When interstitial O in HfRe [Pm-3m] is calculated with DFT-r2SCAN, the binding energy for single-O insertion is 3.50 eV, the relaxation volume Ω_rel of an interstitial oxygen atom is 8.6 Å³ and the ΔM_tot of the cell on adding one O atom is 0.00 μ_B.
When ThCr2Si2-type SrPd2Sb2 is calculated with DFT-r2SCAN, the density ρ is 7.59 g cm⁻³, the energy above the lowest-energy combination of other phases is 12 meV atom⁻¹, the atomization energy per atom is 3.83 eV/atom and the total density of states (TDOS) at E_F is 0.36 per eV per atom.
When K2Mn2SbP [P4mm] is calculated with DFT-r2SCAN, the conduction-band effective mass is 0.99 mₑ.
When Pt2PbSb (platinum lead antimonide) [No. 187] is calculated with r²SCAN, from the optical spectrum, the conduction-electron plasma energy is 6.30 eV.
When intermetallic RbLaAu2Hg2 [No. 164] is calculated with DFT-r2SCAN, the atomic volume is 29.9 Å³/atom.
We ran DFT-r2SCAN on rhombohedral AgBiSe2 (remark: without LO-TO splitting) and found that its top zone-centre optical mode is 156 cm^-1.
We ran at 0 K, the Pockels tensor on NaIrPbH6 [P4/nmm] and found that its maximum r_ij^S is 0.00 pm/V, its highest ratio of constant-strain n³r to relative permittivity along the field is 0.00 pm/V and its clamped (n³r)_max is 0.0 pm/V.
We ran DFT-r2SCAN on CsCu2Br3 (cesium copper bromide) [No. 63] and found that its atomic volume is 29.4 Å³/atom. As measured, it has a volume of 29.52 Å³/atom (diffraction).
When KBaInBr4 (potassium barium indium bromide) [No. 9] is calculated with r²SCAN+rVV10, the heat of formation is -1.85 eV/atom.
We ran r²SCAN+rVV10 on NaSiBO4 [No. 161] (remark: without LO-TO splitting) and found that its top zone-centre optical mode is 1180 cm^-1.
We ran DFT-PBEsol on Ta2N3 (tantalum nitride) [No. 115] and found that its heat of formation is -1.23 eV/atom.
When Zr3Ge [I-42m] is calculated with r²SCAN+rVV10, from the Fermi surface, the directionally averaged Drude plasma energy is 1.70 eV.